First-principles data

Q: What does DFT-HSE06 give for antifluorite dimagnesium silicide ((110)-plane biaxial strain: +3%) (remark: without LO-TO splitting)?
A: The highest optical phonon frequency at Γ is 279 cm^-1.
When unstrained Mg2Si (Fm-3m) is measured, the highest zone-centre phonon is 266.9 cm⁻¹ (300 K, infrared-active TO mode).

Q: What does DFT-r2SCAN give for NbNiCuAl [F-43m, #216]?
A: The frequency of the lowest Γ-point optical mode (negative values denote imaginary frequencies) is 137.8 cm^-1.

Task: estimate the r²SCAN+rVV10 result for SrBi2S4 [R-3m, #166].
Answer: ΔH_f -1.05 eV atom⁻¹

Q: What does DFT-r2SCAN give for RbK2TlI4 [P2/m, #10]?
A: The average distance from the I site to its 6 nearest neighbors is 3.581 angstrom.

Task: estimate the rev-vdW-DF2 result for GaAlO3 [R3m, #160] (at a pressure of 1 GPa).
Answer: frequency of the lowest Γ-point optical mode (negative values denote imaginary frequencies) 130.9 cm^-1, average lattice thermal conductivity at 300 K 5.644 W/mK, lattice thermal conductivity perpendicular to the c axis at 300 K 5.409 W/mK, κ_L along the c axis at 300 K 6.112 W/mK and isotopically pure lattice thermal conductivity κ_pure at 300 K, averaged over x, y and z 5.659 W/mK

Q: What does DFT-r2SCAN give for BaMg2Sb2O8 [R-3, #148]?
A: The ΔH_f is -2.18 eV atom⁻¹.

Q: What does DFT (LDA) give for Y2CoPtB [P4/mmm, #123]?
A: The electronic density of states near the Fermi level (within about 0.4 eV) is 0.677 states/eV per atom.

Q: What does DFT-PBEsol give for CaRhAg [Imma, #74]?
A: The bulk modulus B is 102 GPa.

Task: estimate the DFT-r2SCAN result for LaNiGa [C2/m, #12].
Answer: bulk resistivity at room temperature 53.2 μΩ-cm

Task: estimate the DFT-r2SCAN result for AlPS2TeSe [P1, #1].
Answer: cell volume per atom 27.0 Å^3/atom

Q: What does MACE-MPA-0 (machine-learned potential) give for Ga5As4Sb [I-4m2]?
A: The ΔH_f is -0.30 eV atom⁻¹.

Q: What does DFT-HSE06 give for BaTi2N3 [Immm, #71]?
A: The calculated electronic band gap is 0.00 eV.